δ-Ti3Hg (Pm-3m) by r2SCAN+rVV10 -> largest atomic moment 1.13 μB, magnetisation 0.67 T, size of the spin polarisation at Fermi level 67 %, lead of parallel spins over the best other order 24 meV per magnetic atom
hexagonal BaNiAs (No. 194) by r²SCAN (remark: the magnetic order is undecided) -> largest atomic moment 0.18 μB, magnetisation 0.04 T, size of the spin polarisation at Fermi level 43 %, lead of parallel spins over the best other order 0.0 meV per magnetic atom
monoclinic Li2Cu2CoO5 (No. 12) by PBEsol -> largest atomic moment 0.55 μB, magnetisation 0.00 T, size of the spin polarisation at Fermi level 0.0 %, lead of parallel spins over the best other order -5 meV per magnetic atom
tetragonal KGdS4 (No. 125) by r²SCAN -> largest atomic moment 6.99 μB, magnetisation 0.00 T, lead of parallel spins over the best other order -4 meV per magnetic atom
ZrTi3Sb2 (P4/mmm) by r²SCAN -> largest atomic moment 0.59 μB, magnetisation 0.00 T, size of the spin polarisation at Fermi level 0.0 %, lead of parallel spins over the best other order -7 meV per magnetic atom
hexagonal LaBe2 (No. 191) by r2SCAN+rVV10 -> largest atomic moment 0.32 μB, magnetisation 0.26 T, size of the spin polarisation at Fermi level 21 %
rhombohedral NaMo6Se6S2 (No. 148) by r²SCAN (remark: the magnetic order is undecided) -> largest atomic moment 0.08 μB, magnetisation 0.03 T, size of the spin polarisation at Fermi level 39 %, lead of parallel spins over the best other order 2 meV per magnetic atom
BaCrTe2 (Cmcm) by r2SCAN+rVV10 -> largest atomic moment 3.57 μB, magnetisation 0.00 T, lead of parallel spins over the best other order -127.8 meV per magnetic atom
orthorhombic CrOBr2 (No. 71) by r2SCAN+rVV10 -> largest atomic moment 2.04 μB, magnetisation 0.00 T, lead of parallel spins over the best other order -2.1 meV per magnetic atom
tetragonal NaOs3O9 (No. 123) by r²SCAN -> largest atomic moment 0.46 μB, magnetisation 0.00 T, size of the spin polarisation at Fermi level 0.0 %, lead of parallel spins over the best other order -22 meV per magnetic atom
tetragonal SrY4As4 (No. 139) by r²SCAN -> largest atomic moment 0.05 μB, magnetisation 0.02 T, size of the spin polarisation at Fermi level 45 %
orthorhombic vanadium(III) oxyfluoride (No. 31) by r2SCAN+U -> largest atomic moment 1.52 μB, magnetisation 0.71 T, lead of parallel spins over the best other order 4 meV per magnetic atom
rock salt chromium monotelluride by r²SCAN -> largest atomic moment 3.86 μB, magnetisation 0.99 T, size of the spin polarisation at Fermi level 100 %, lead of parallel spins over the best other order 47 meV per magnetic atom [measured: CrTe (NiAs type, P63/mmc): ordered moment 2.45 μB (for Cr); CrTe (rock salt, Fm-3m): saturation magnetisation 0.0151 T (along [111], 300 K, approximate, 50 nm film on MgO(111), SQUID magnetometry)]
rhombohedral TaSeS (No. 160) by r²SCAN -> largest atomic moment 0.33 μB, magnetisation 0.13 T, size of the spin polarisation at Fermi level 51 %, lead of parallel spins over the best other order 1 meV per magnetic atom
cubic MnSn3Te4 (No. 221) by r2SCAN+rVV10 -> largest atomic moment 4.58 μB, magnetisation 0.00 T, size of the spin polarisation at Fermi level 0.0 %, lead of parallel spins over the best other order -30 meV per magnetic atom
tetragonal RbMnSe2 (No. 119) by r²SCAN -> largest atomic moment 3.94 μB, magnetisation 0.41 T, size of the spin polarisation at Fermi level 100 %, lead of parallel spins over the best other order 34 meV per magnetic atom
rhombohedral CsIrF6 (No. 148) by r²SCAN -> largest atomic moment 0.91 μB, magnetisation 0.00 T
rhombohedral V2HO (No. 166) by r²SCAN -> largest atomic moment 1.03 μB, magnetisation 0.00 T, size of the spin polarisation at Fermi level 0.0 %, lead of parallel spins over the best other order -22 meV per magnetic atom
rhombohedral MgVN2 (No. 166) by r²SCAN -> largest atomic moment 0.83 μB, magnetisation 0.00 T, size of the spin polarisation at Fermi level 0.0 %, lead of parallel spins over the best other order -8 meV per magnetic atom
rhombohedral KLi2FeF6 (No. 146) by r2SCAN+U (remark: the magnetic order is undecided) -> largest atomic moment 4.09 μB, magnetisation 0.47 T, lead of parallel spins over the best other order 0.0 meV per magnetic atom
NpTcB4 (Cmmm) by r²SCAN -> largest atomic moment 2.82 μB, magnetisation 0.00 T, size of the spin polarisation at Fermi level 0.0 %, lead of parallel spins over the best other order -23 meV per magnetic atom
cubic UGa3 (No. 221) by r²SCAN -> largest atomic moment 2.22 μB, magnetisation 0.00 T, size of the spin polarisation at Fermi level 0.0 %, lead of parallel spins over the best other order -108 meV per magnetic atom [measured: ordered moment 0.9 μB (for U, magnetically ordered state)]
Ac3Al2S7 (P63) by r²SCAN -> largest atomic moment 0.15 μB, magnetisation 0.00 T, size of the spin polarisation at Fermi level 0.0 %
hexagonal VCr2AlC2 (No. 194) by r²SCAN -> largest atomic moment 1.68 μB, magnetisation 0.62 T, size of the spin polarisation at Fermi level 43 %, lead of parallel spins over the best other order 7 meV per magnetic atom
cubic titanium difluoride (No. 225) by r2SCAN+rVV10 -> largest atomic moment 1.45 μB, magnetisation 0.00 T, lead of parallel spins over the best other order -3.9 meV per magnetic atom
cubic Sc2ZnSn (No. 225) by r²SCAN (remark: the magnetic order is undecided) -> largest atomic moment 0.20 μB, magnetisation 0.00 T, size of the spin polarisation at Fermi level 0.0 %, lead of parallel spins over the best other order -3 meV per magnetic atom
tetragonal barium manganese arsenide (No. 139) by r²SCAN -> largest atomic moment 3.94 μB, magnetisation 0.00 T, lead of parallel spins over the best other order -441 meV per magnetic atom [measured: ordered moment 3.9 μB (ThCr2Si2 type, for Mn)]
tetragonal manganese tetrafluoride (No. 122) by r2SCAN+U -> largest atomic moment 2.35 μB, magnetisation 0.00 T, lead of parallel spins over the best other order -4 meV per magnetic atom
Li2EuGeS4 (I-42m) by r²SCAN (remark: the magnetic order is undecided) -> largest atomic moment 6.87 μB, magnetisation 0.00 T, lead of parallel spins over the best other order 0.0 meV per magnetic atom
Heusler Fe2TiSn (No. 225) by r2SCAN+rVV10 -> largest atomic moment 2.14 μB, magnetisation 0.00 T, size of the spin polarisation at Fermi level 0.0 %
tetragonal Y2Tl3O2 (No. 123) by r2SCAN+rVV10 -> largest atomic moment 0.43 μB, magnetisation 0.00 T, size of the spin polarisation at Fermi level 0.0 %, lead of parallel spins over the best other order -34 meV per magnetic atom
hexagonal FeNbN2 (No. 194) by r²SCAN -> largest atomic moment 3.59 μB, magnetisation 0.00 T, size of the spin polarisation at Fermi level 0.0 %, lead of parallel spins over the best other order -63.9 meV per magnetic atom